tetragonal HfSnS$_{4}$ (I$\bar{4}$) by PBE (remark: doubtful: it relaxed to a cell whose proportions differ from the given one's by over 8%) → heat of formation -0.8 eV/atom
trigonal AgCuSn$_{2}$ (P$\bar{3}$m1) by PBE → heat of formation 0.0 eV/atom
rutile IrO$_{2}$ by PBE → volume 11 Å³ per atom [experiment: volume 10.68 Å³/atom (diffraction)]
white tin (Sn), +3% biaxial strain in the (001) plane by GFN1-xTB (tight binding) → volume 23 Å³ per atom [experiment: unstrained Sn (I41/amd): volume 27.06 Å³/atom (298 K, diffraction)]